Calculated properties

Formula; Space group; Case; Theory; Remark; Result; measured
monoclinic niobium oxide triiodide; C2/m; -; vdW-DF3-opt2; -; volume 31 Å³/atom; -
trigonal Al2 As1 Bi2 Ga1; P3m1; -; DFT-r2SCAN; -; volume 29 Å³/atom; -
tetragonal lead diselenide; I4/mcm; +1.5% uniaxial strain along [100]; optB88-vdW; without LO-TO splitting; top optical phonon 246 cm-1; -
trigonal Bi1 O6 Sb1 Sr1; P312; -; DFT-PBEsol; -; "hole mass (harmonic mean over directions) 3.714 m_e; shear modulus (Hill average) 41.49 GPa; Young's modulus (Hill average) 107.6 GPa; elastic constant C11 196.2 GPa; elastic constant C12 98.66 GPa"; -
tetragonal cobalt distannide; I4/mcm; -; SCAN+rVV10; -; volume 18 Å³/atom; volume = 18.42 Å³/atom (diffraction)
Sc5C3N; P63mc; +1.5% shear strain between [0001] and [1-100]; DFT-PBEsol; doubtful: differences from other cells or methods may come from unequal k-meshes, smearings or other settings; lowest optical phonon at the zone centre (negative if imaginary) 35.74 cm⁻¹; -
Cu2TlAlS4; I-4; -; HSEsol; -; theoretical band gap 1.3 eV; -
TaGa2Al; I4/mmm; -; WC; -; energy of formation -0.2 eV/atom; -
tetragonal Nb3 V4; I4/mmm; -; PET-OMat-S (machine-learned potential); -; lowest optical phonon at the zone centre (negative if imaginary) -37.48 cm⁻¹; -
monoclinic Ba2 Bi2 O2 Te3; C2/m; -; MACE-MPA-0 (machine-learned potential); -; energy of formation -1.5 eV/atom; -
trigonal Cd2 Mg1 S3; P3m1; -; DFT (LDA); doubtful: it includes the strain energy of another functional's geometry; energy of formation -0.9 eV/atom; -
rhombohedral ordered LaAl0.5Ga0.5O3; R-3; -; PET-OMat-S (machine-learned potential); without LO-TO splitting; top optical phonon 695 cm-1; -
orthorhombic F3 K1 Na1 Rb1; Imm2; -; r²SCAN+D3(BJ); -; theoretical band gap 6.1 eV; -
triclinic Ga1 S2 Sc1 Se1 Te1 Zn1; P1; -; DFT-r2SCAN; -; volume 26 Å³/atom; -
monoclinic H4 La4 S2 Se1 Te1; C2/m; -; DFT-r2SCAN; -; static permittivity 15; -
TaMo7; Cmmm; -; r²SCAN+D3(BJ)-ATM; -; energy of formation -0.1 eV/atom; -
tetragonal Mo2 Ru1; I4/mmm; -; DFT-PBEsol; -; volume 15 Å³/atom; -
hexagonal Cr1 Fe3 Ir3 V1; P-6m2; -; PBEsol+SOC; doubtful; "density of states within about 0.2 eV of the Fermi level 0.953 states/eV per atom; largest spin moment on one atom 2.075 μB; largest orbital moment on one atom, in size 0.111 μB"; -
monoclinic In4 N3 P1; Cm; -; DFT-PBEsol; -; volume 18 Å³/atom; -
monoclinic ordered InBr0.5Cl0.5; Pm; -; DFT-PBEsol; -; volume 29 Å³/atom; -
orthorhombic Pt1 Ti1 Zr2; Ama2; -; DFT-PBEsol; -; volume 18 Å³/atom; -
orthorhombic Mo1 Nb5; Cmmm; -; r²SCAN+D3(BJ)-ATM; -; volume 17 Å³/atom; -
tetragonal Cu1 Li1 Na1 P1 S4; I-4; -0.8% biaxial strain in the (001) plane; DFT-r2SCAN; -; theoretical band gap 2.3 eV; -
trigonal ordered Sc0.5In0.25Ga0.25N; P3m1; +1.6% uniaxial strain along [0001], other dimensions held; optB88-vdW; -; "energy relative to the unstrained cell 1.752 meV/atom; uniaxial stress, positive in tension 2.830 GPa"; -
orthorhombic Hf1 In3 Nb2 Ti6; Cmmm; +2.4% biaxial strain in the (001) plane; DFT-r2SCAN; -; "density of states within about 0.4 eV of the Fermi level 1.132 states/eV per atom; energy relative to the unstrained cell 8.892 meV/atom; mean in-plane stress, positive in tension 3.274 GPa"; -
Ti6PdSb; Pm-3; -; rSCAN; -; energy of formation -0.4 eV/atom; -
tetragonal Ag1 Ba1 Ge1 Zn2; I4mm; -; DFT-PBEsol; -; energy of formation -0.3 eV/atom; -
tetragonal Ge1 P2 Sr1; I-42d; -; DFT-PBEsol; -; mean electron mass 0.37 m_e; -
tetragonal Br1 I5 K2 Mn1; I4mm; -; DFT-r2SCAN; -; volume 38 Å³/atom; -
orthorhombic Al1 Co1 Ni1; Cmcm; -; PET-OMat-S (machine-learned potential); -; bulk modulus 166 GPa; -
rhombohedral P1 Rh4 Si1; R-3m; -; PET-OMat-S (machine-learned potential); -; energy of formation -0.7 eV/atom; -
tetragonal Ga1 P1 Se4; P-42c; at 0.5 GPa; PBEsol+D3(BJ); doubtful: it relaxed to a cell whose proportions differ from the given one's by over 8%; volume 25 Å³/atom; -